{"formula": "Nb2C", "case": "(10-10) thin film, t ≈ 8 Å, outermost Nb atoms replaced with V", "xc": "RPBE", "work function Φ [eV]": 3.27}
{"formula": "PTaC2", "case": "nanosheet", "xc": "RPBE", "remark": "doubtful", "work function Φ [eV]": 5.58}
{"formula": "C54 TiSi2", "sg": "Fddd, No. 70", "case": "(001)-oriented surface, 10.6 Å thin film", "xc": "vdW-DF-C09", "work function Φ [eV]": 3.60, "experiment": "TiSi2 (Fddd): work function 3.95 eV"}
{"formula": "Cu3Au-type PtNi3", "case": "(111)-oriented surface, 4.2 Å thin film", "xc": "GGA-PBE", "work function Φ [eV]": 5.18}
{"formula": "cubic VFeSb", "case": "(110)-oriented surface, 6.1 Å thin film", "xc": "GGA-PBE", "remark": "doubtful", "work function Φ [eV]": 4.48}
{"formula": "monoclinic Ti5Nb", "sg": "Cm, No. 8", "case": "(010)-oriented surface, 4.3 Å thin film", "xc": "GGA-PBE", "work function Φ [eV]": 3.41}
{"formula": "hcp Y", "sg": "P63/mmc, No. 194", "case": "(10-10)-oriented surface, 15.6 Å thin film", "xc": "GGA-PBEsol", "work function Φ [eV]": 3.37, "experiment": "Y (P63/mmc): work function 3.1 eV (photoelectric measurement)"}
{"formula": "LiSc", "sg": "P4/mmm", "case": "(110) surface, 12.5 Å film", "xc": "r²SCAN+rVV10", "work function Φ [eV]": 3.16}
{"formula": "monoclinic PdTa2S5Se", "sg": "Cm, No. 8", "case": "nanosheet, N = 2 layers", "xc": "LDA", "remark": "doubtful", "work function Φ [eV]": 5.64}
{"formula": "Fe2Ni3", "sg": "C2/m", "case": "(100) surface, 7.1 Å film", "xc": "r²SCAN", "work function Φ [eV]": 4.34}
{"formula": "PtNiAl2", "sg": "Pmn21", "case": "(100) surface, 6.2 Å film", "xc": "GGA-PBE", "work function Φ [eV]": 4.68}
{"formula": "orthorhombic LaBi2", "sg": "Cmce, No. 64", "case": "(110)-oriented surface, 9.2 Å thin film", "xc": "vdW-DF-cx", "work function Φ [eV]": 3.14}